## Zn2SSe (space group I-42d, #122), -0.5% biaxial strain in the (110) plane
r2SCAN results
remark: without LO-TO splitting
ω_max(Γ): 316 1/cm

## Zn2STe (space group P3m1, #156), +2% uniaxial strain along [11-20]
HSE06 results
remark: without LO-TO splitting
ω_max(Γ): 324 1/cm

## chalcopyrite CuGaTe2 (space group I-42d), +3% uniaxial strain along [100]
HISS+SOC results
remark: without LO-TO splitting
ω_max(Γ): 214 1/cm

## NbPd2 (space group Immm, #71)
HSE06 results
remark: without LO-TO splitting
ω_max(Γ): 199 1/cm

## Zr4N3O (space group Cmmm, #65)
MACE-MPA-0 (machine-learned potential) results
remark: without LO-TO splitting
ω_max(Γ): 563 1/cm

## RhCo5 (space group P4/mmm, #123)
r2SCAN results
remark: without LO-TO splitting
ω_max(Γ): 271 1/cm

## Zr2BiSb (space group R3m), -1.5% uniaxial strain along [0001]
r2SCAN results
remark: without LO-TO splitting
ω_max(Γ): 215 1/cm

## InGa3P2Sb2 (space group Pm), -3% uniaxial strain along [100]
r2SCAN results
remark: without LO-TO splitting
ω_max(Γ): 349 1/cm

## BaGeSb (space group P-6m2, #187)
PET-MAD-S 1.6 (machine-learned potential) results
remark: without LO-TO splitting
ω_max(Γ): 146 1/cm

## Cu3Zn2Sb (space group P-3m1, #164)
SevenNet-l3i5 (machine-learned potential) results
remark: without LO-TO splitting
ω_max(Γ): 201 1/cm

## hexagonal diamond Si, -1.5% biaxial strain in the (10-10) plane
r2SCAN results
remark: without LO-TO splitting
ω_max(Γ): 529 1/cm
expt.: unstrained Si (4-layer polytype, P63/mmc): highest zone-centre phonon 516 cm⁻¹ (powder, Raman at room temperature)

## SrAl2O4 (space group P21)
PBEsol results
remark: without LO-TO splitting
ω_max(Γ): 873 1/cm

## AuSn2 (space group R-3m), +2.25% shear strain between [11-20] and [0001]
PBEsol results
remark: without LO-TO splitting
ω_max(Γ): 113 1/cm

## Lu2O2Te (space group P-3m1, #164), +1% biaxial strain in the (10-10) plane
PET-OMat-S (machine-learned potential) results
remark: without LO-TO splitting
ω_max(Γ): 455 1/cm

## In2SnPb (space group I-4m2), -1% uniaxial strain along [010]
LDA results
remark: without LO-TO splitting
ω_max(Γ): 104 1/cm

## YCrF6 (space group R-3, #148)
HSE06 results
remark: without LO-TO splitting
ω_max(Γ): 649 1/cm

## Ag2CdSiSSe3 (space group Cm), +2% biaxial strain in the (001) plane
HSE12 results
remark: without LO-TO splitting
ω_max(Γ): 479 1/cm

## wurtzite CdS (space group P63mc, #186)
AM05 results
remark: without LO-TO splitting
ω_max(Γ): 292 1/cm
expt.: CdS (F-43m): highest zone-centre phonon 246 cm⁻¹ (film, 4.1 nm, 100 K, in situ resonant Raman)

## Cr2Ni (space group Fmmm, #69), on the lattice of Nb2Ni
r2SCAN results
remark: without LO-TO splitting
ω_max(Γ): 154 1/cm

## AlZr2Sn (space group I4/mmm, #139)
PBEsol results
remark: without LO-TO splitting
ω_max(Γ): 262 1/cm

## TlBiS2 (space group R-3m, #166), at 1 GPa
r2SCAN results
remark: without LO-TO splitting
ω_max(Γ): 247 1/cm

## MAX-phase V2GeC
PBEsol results
remark: without LO-TO splitting
ω_max(Γ): 701 1/cm

## HfMoGe4 (space group C2/m)
r2SCAN results
remark: without LO-TO splitting
ω_max(Γ): 224 1/cm

## AlBN2 (space group P-4m2), at 2.5 GPa
r2SCAN results
remark: without LO-TO splitting
ω_max(Γ): 1096 1/cm